Computed values

formula, symmetry, theory, result, experiment
NiMnS2, P63mc, DFT-r2SCAN, calculated lowest direct bandgap 1.00 eV, -
PdTcBr6, R3, DFT-HSE06, calculated lowest direct bandgap 1.77 eV, -
BaB2O3F2, P31m, DFT-HSE06, calculated lowest direct bandgap 8.77 eV; density 4.62 g/cm3; decomposition energy (negative if stable) 9 meV atom⁻¹, -
TaON, I41md, DFT-HSE06, calculated lowest direct bandgap 3.06 eV, "TaON (C2/m): smallest direct gap 2.59 eV (powder, optical)"
AlMgNaO3, C2/m, DFT-HSE06, calculated lowest direct bandgap 6.55 eV; density 3.64 g/cm3; decomposition energy (negative if stable) 90 meV atom⁻¹, -
Sn2AuK, I-42m, DFT-HSE06, calculated lowest direct bandgap 0.76 eV, -
CuNaC2, P4/mmm, r²SCANh, calculated lowest direct bandgap 1.87 eV; density 2.68 g/cm3; decomposition energy (negative if stable) 275 meV atom⁻¹, -
Th2BiRbS6, C2/m, HSE06+D3, calculated lowest direct bandgap 3.12 eV; density 5.14 g/cm3; decomposition energy (negative if stable) 172 meV atom⁻¹, -